Calculated properties

[optB86b-vdW] silver gallium telluride (AgGaTe2) (space group P-4m2): modulus of rigidity (Hill average) = 14.12 GPa, Young's modulus (Voigt–Reuss–Hill average) = 38.37 GPa, C11 = 64.75 GPa, C12 = 29.28 GPa, C13 = 39.46 GPa, C33 = 61.15 GPa
[HSE] BaMn2F6 (space group P-31m), spins 120° spiral: computed band gap = 4.81 eV
[PET-OMat-S (machine-learned potential)] Sr2CoAl (space group R3m), on the lattice of Sr2PdAl: modulus of rigidity (Hill average) = 4.31 GPa, Young's modulus (Voigt–Reuss–Hill average) = 10.65 GPa, C11 = 42.79 GPa, C12 = 18.08 GPa, C13 = -1.23 GPa, C33 = 0.43 GPa
[HSE] Ba3SiS4O (space group R3m), at 0.5 GPa: lattice parameter a = 9.217 angstrom, c-axis length = 10.17 angstrom, density ρ = 3.891 g/cm^3, average distance from each atom to its closest neighbor = 2.340 angstrom, minimum first-shell coordination distance d_min of S = 2.125 angstrom, maximum distance from S to its first-shell neighbors = 3.544 angstrom
[DFT-LDA] ordered Al0.25Ga0.75SnS (space group Pm): computed band gap = 0.00 eV
[optB86b-vdW] Ti2PtTe6 (space group C2/m), at 6 GPa: density of electronic states g(E) within roughly 0.2 eV on either side of the Fermi level = 0.606 states/eV per atom
[MS0] Pb2SnZnS4 (space group Pm), at 2 GPa: reciprocal of the direction-averaged inverse hole effective mass = 0.507 m_0
[r²SCAN] YSc2In2N5 (space group R3m): computed minimum direct band gap = 1.541 eV
[PBEsol+DMFT] Nb2CrFe3 (space group P63/mmc), +2.4% uniaxial strain along [0001], other dimensions held: highest long-lived on-site d-electron moment in the paramagnetic (PM) phase = 0.535 μ_B, maximum instantaneous local moment of a d shell = 2.051 μ_B, QP mass enhancement = 1.534
[r²SCAN] Sn2P3O10 (space group Cm): formation enthalpy = -2.05 eV/atom
[PET-OMAD-S (machine-learned potential)] BaAl4 (space group I4/mmm), +1.5% biaxial strain in the (001) plane: elastic strain energy = 2.692 meV/atom, mean biaxial stress (tension positive) = 1.113 GPa
[HSE] chalcopyrite silver aluminium selenide, -0.5% biaxial strain in the (001) plane: computed minimum direct band gap = 2.333 eV, elastic strain energy = 0.226 meV/atom, mean biaxial stress (tension positive) = -0.278 GPa; vs experiment: unstrained AgAlSe2 (I-42d): band gap 2.7 eV (powder, diffuse reflectance)
[PET-OMat-S (machine-learned potential)] CuCoGe (space group P-62m) (remark: without LO-TO splitting): highest-frequency Γ mode without LO–TO splitting = 285 cm⁻¹
[SevenNet-l3i5 (machine-learned potential)] Y6SiGe5 (space group C2): bulk modulus = 80 GPa
[r²SCAN] ZrV2SiC4 (space group P3m1), on the lattice of ZrMo2SiC4: density of electronic states g(E) within roughly 0.2 eV on either side of the Fermi level = 0.307 states/eV per atom, spin polarization around the Fermi energy = 84.09 %, maximum site-projected spin moment = 1.092 μ_B
[GGA-PBEsol] ordered BaAgBiSe1.5S1.5 (space group Pm) (remark: doubtful): reciprocal of the direction-averaged inverse hole effective mass = 1.313 m_0
[DFT-LDA] AlBN2 (space group P3m1): C13 = 107.4 GPa, C33 = 660.3 GPa, C44 = 133.0 GPa, Poisson's ratio (Voigt–Reuss–Hill average) = 0.244, empirical Vickers hardness estimate = 24.03 GPa, longitudinal acoustic velocity (polycrystalline average) = 11.71 km s⁻¹
[optB88-vdW] RuNiCu (space group Imm2), +0.8% uniaxial strain along [010]: density of electronic states g(E) within roughly 0.2 eV on either side of the Fermi level = 1.590 states/eV per atom, average band velocity magnitude at E_F = 1.980 10⁵ m/s, elastic strain energy = 0.360 meV/atom, uniaxial stress (tension positive) = 0.759 GPa
[r²SCAN] Cs4BeAsP (space group R3m): formation enthalpy = -0.54 eV/atom
[HSE06+D3] HP1-silicon disulfide, +2.4% shear strain between [010] and [100]: effective mass of electrons = 0.64 m_0
[GGA-PBEsol] AuSn2Sb3 (space group Cm), Cm order: density of electronic states g(E) within roughly 0.4 eV on either side of the Fermi level = 0.278 states/eV per atom, energy relative to the Cc ordering = 11.67 meV/atom
[MACE-MPA-0 (machine-learned potential)] Ti5Se6 (space group R-3m) (remark: doubtful: it includes the strain energy of another functional's geometry): formation enthalpy = -0.93 eV/atom
[SG4] YTiAu6 (space group P1): density of electronic states g(E) within roughly 0.4 eV on either side of the Fermi level = 0.504 states/eV per atom
[GGA-PBEsol] Ru4CoNi3 (space group Imm2), at 10 GPa: total magnetic moment per atom = 0.13 μ_B/atom
[r²SCAN] CdMg2S2Se (space group R3m): formation enthalpy = -1.32 eV/atom
[HSE] Ag2CdSnSe4 (space group Ama2) (remark: doubtful: it includes the strain energy of another functional's geometry): formation enthalpy = -0.34 eV/atom; vs experiment: Ag2CdSnSe4 (orthorhombic, Cmc21): formation enthalpy -300.8 kJ/mol, or -0.3897 eV/atom (298 K, EMF)
[optPBE-vdW] Pt4In3Al (space group I4/mmm): cell volume per atom = 17.7 Å³ per atom
[MACE-MPA-0 (machine-learned potential)] Li2C2N2TeSe (space group P3m1): formation enthalpy = -0.24 eV/atom
[DFT-LDA] potassium manganese chloride (KMnCl3) (space group Pm-3m), at 1 GPa: computed band gap = 2.10 eV
[r²SCAN] HfIrSb (space group P42/mmc): computed band gap = 0.00 eV
[HSE] ordered AlP0.875As0.125 (space group Fmm2) (remark: doubtful: it includes the strain energy of another functional's geometry): formation enthalpy = -0.72 eV/atom
[HSE] AgGe2P3 (space group Cc): computed band gap = 0.45 eV